magnesium fluoride (100) with a germanium difluoride (011) overlayer was studied in r²SCAN+rVV10 with HSE06 band edges, where its valence-band offset (GeF2 minus MgF2) equals 3.93 eV and its conduction-band offset (GeF2 minus MgF2) equals -0.561 eV. zirconium monogermanide (110) grown on ZrGeTe4(010) was studied in r²SCAN+rVV10 (remark: this method failed a lab check: work of separation), where its work of separation W_sep equals 0.828 J m⁻². Cu3Al(001)/zinc phosphide (001) was studied in r²SCAN+rVV10 with HSE06 band edges (remark: this method failed a lab check: a barrier's change between two metals on one substrate), where its electron barrier height equals 0.786 eV and its hole barrier height equals 0.385 eV. Within r²SCAN, Sr4Al6O12Te (space group I-43m) is found to have a ρ_calc of 3.33 g/cc, an E_hull (compound itself excluded from the hull) of -14 meV atom⁻¹ and an atomization energy per atom of 6.06 eV per atom. Within r²SCAN+rVV10 with HSE06 band edges, copper vanadium selenide (100) with a Sm2O2Se(01-11) overlayer (remark: 4f levels left out) is found to have a valence-band offset (Sm2O2Se minus Cu3VSe4) of -0.130 eV and a conduction-band offset (Sm2O2Se minus Cu3VSe4) of 1.15 eV. VTe2 in bilayer form was studied in r²SCAN+rVV10, where its layer-breathing force constant per unit area (K_z) equals 59.2 GPa/nm, its in-plane interlayer spring constant per unit area (k_∥) equals 25.5 GPa/nm and its vertical gap between the layers' outermost atomic centres equals 3.01 Å. Within r²SCAN+rVV10, thorium oxysulfide (001) grown on gallium phosphide (100) is found to have a work of separation W_sep of 0.909 J m⁻², a d_min (film–substrate) of 2.58 Å and an interface dipole of -0.0999 eV. Within r²SCAN+rVV10 with HSE06 band edges, praseodymium oxysulfide (01-11) with an AlInN2(100) [wurtzite (11-20)] overlayer (remark: 4f levels left out) is found to have a valence-band offset (AlInN2 minus Pr2O2S) of 0.295 eV and a conduction-band offset (AlInN2 minus Pr2O2S) of -1.07 eV. Al3CuY2 (space group R-3m, rhombohedral) was studied in r²SCAN, where its shear modulus of elasticity equals 58 GPa and its elastic modulus equals 142 GPa. Within HSE06 + SOC, an Al0.9375Ga0.0625As0.5625P0.4375/gallium arsenide heterostructure, coherently strained to (001)-oriented GaAs is found to have a conduction-band offset (GaAs minus Al0.9375Ga0.0625As0.5625P0.4375) of 0.0848 eV, a valence-band offset (Al0.9375Ga0.0625As0.5625P0.4375 minus GaAs) of -0.695 eV, a calculated E_g(Al0.9375Ga0.0625As0.5625P0.4375) of 1.91 eV and a calculated E_g(GaAs) of 1.30 eV. Within r²SCAN+rVV10, nickel diantimonide (010) grown on ZrRu(110) is found to have a work of separation W_sep of 2.49 J m⁻², a d_min (film–substrate) of 2.66 Å and a contact potential difference of 0.377 eV. Within r²SCAN+rVV10, AlInN2(100) [wurtzite (11-20)] grown on beryllium telluride (110) is found to have a work of separation W_sep of 1.38 J m⁻², a d_min (film–substrate) of 1.53 Å and an interface dipole of -0.709 eV. AlC2Ti3 (space group P63/mmc, hexagonal) was studied in r²SCAN+rVV10, where its bulk modulus B_0 equals 171 GPa. Experimentally, it has a bulk modulus of 165 GPa (295 K). Within r²SCAN+rVV10, monolayer BiOI on Y(0001) (remark: the sheet didn't stay whole) is found to have an ideal work of separation (unrelaxed) of 1.34 J m⁻², an interlayer spacing at the contact of 2.63 Å, a work function Φ of the contact of 3.42 eV and an E_vac(with sheet) − E_vac(without sheet) of 0.702 eV. Mg5Si2Sr (space group Immm, orthorhombic) was studied in r²SCAN+rVV10, where its interfacial adhesion work W_adh with α-alumina (0001) (DFT, r²SCAN+rVV10) equals 1.79 J m⁻² and its wetting ratio on sapphire(0001) (r2SCAN+rVV10) equals 0.89. tantalum nitride (10-10) [P-6m2]/barium hexafluorotitanate (11-20) was studied in r²SCAN+rVV10 with HSE06 band edges (remark: this method failed a lab check: a barrier's change between two metals on one substrate), where its electron barrier height equals 0.792 eV and its hole barrier height equals 5.85 eV. Within r²SCAN with HSE06 band edges, Pd2Ge on Si(001) is found to have an electron barrier height of 0.549 eV and a hole barrier height of 0.570 eV. P21/m TaSe3(10-1) on R-3m RbLuO2(0001) was studied in r²SCAN+rVV10 with HSE06 band edges (remark: this method failed a lab check: a barrier's change between two metals on one substrate), where its electron barrier height equals 4.44 eV and its hole barrier height equals 0.732 eV. indium(110) grown on Pd7Se2(10-1) was studied in r²SCAN+rVV10, where its work of separation W_sep equals 2.62 J m⁻², its d_min (film–substrate) equals 2.61 Å and its contact potential difference equals -0.914 eV. niobium diarsenide (001) grown on TiIr3(110) was studied in r²SCAN+rVV10, where its work of separation W_sep equals 4.20 J m⁻², its d_min (film–substrate) equals 2.39 Å and its contact potential difference equals -0.709 eV. Within r²SCAN+rVV10, hafnium(0001) grown on bismuth tantalate (010), coincidence cell 2 (remark: this method failed a lab check: work of separation) is found to have a work of separation W_sep of 2.07 J m⁻². Within r²SCAN+rVV10 with HSE06 band edges, a tin(100)/β-gallia-type gallium oxide (010) stack is found to have an electron barrier height of 0.908 eV. ZrMo2(110)/antimony trisulfide (100), coincidence cell 2 was studied in r²SCAN+rVV10 with HSE06 band edges (remark: this method failed a lab check: a barrier's change between two metals on one substrate), where its electron barrier height equals 0.604 eV and its hole barrier height equals 1.18 eV. Within r²SCAN+rVV10 with HSE06 band edges, silver(100)/calcium cyanamide (01-12) (remark: this method failed a lab check: a barrier's change between two metals on one substrate) is found to have an electron barrier height of 2.65 eV and a hole barrier height of 2.21 eV. a gallium arsenide/Al0.4375Ga0.5625As0.0625P0.9375 heterostructure, coherently strained to (001)-oriented GaAs was studied in HSE06 + SOC, where its conduction-band offset (Al0.4375Ga0.5625As0.0625P0.9375 minus GaAs) equals -0.0403 eV, its valence-band offset (GaAs minus Al0.4375Ga0.5625As0.0625P0.9375) equals 0.530 eV, its calculated E_g(GaAs) equals 1.30 eV and its calculated E_g(Al0.4375Ga0.5625As0.0625P0.9375) equals 1.79 eV. an indium phosphide/magnesium sulfide heterostructure, coherently strained to (110)-oriented In0.25Ga0.75As was studied in HSE06 + SOC (remark: this method failed a lab check: barrier for electrons), where its conduction-band offset (MgS minus InP) equals 0.745 eV. Within HSE06 + SOC, ZnO/Mg0.1875Cd0.0625Zn0.75O on ZnO(0001) is found to have a conduction-band offset (Mg0.1875Cd0.0625Zn0.75O minus ZnO) of 0.0793 eV, a calculated E_g(ZnO) of 2.47 eV and a calculated E_g(Mg0.1875Cd0.0625Zn0.75O) of 2.71 eV. YScO3/CaTiO3 on SrTiO3(001) was studied in a dielectric-dependent hybrid + SOC, where its valence-band offset (YScO3 minus CaTiO3) equals -0.144 eV, its calculated E_g(YScO3) equals 6.84 eV and its calculated E_g(CaTiO3) equals 3.83 eV. Within r²SCAN+rVV10, neodymium monotelluride (100) grown on tungsten carbide (10-10) is found to have a work of separation W_sep of 2.44 J m⁻², a d_min (film–substrate) of 2.57 Å and a contact potential difference of -2.51 eV. Fm-3m PbS(110) on R-3c LaAlO3(11-20) was studied in r²SCAN+rVV10 with HSE06 band edges, where its valence-band offset (PbS minus LaAlO3) equals 2.45 eV and its conduction-band offset (PbS minus LaAlO3) equals -2.35 eV. NiGe on Ga2AsP(001) was studied in r²SCAN, where its interfacial energy equals 1.21 J m⁻². nickel monosilicide (111) grown on strontium indate (100), coincidence cell 2 was studied in r²SCAN+rVV10, where its d_min (film–substrate) equals 1.65 Å and its interface dipole equals 0.842 eV.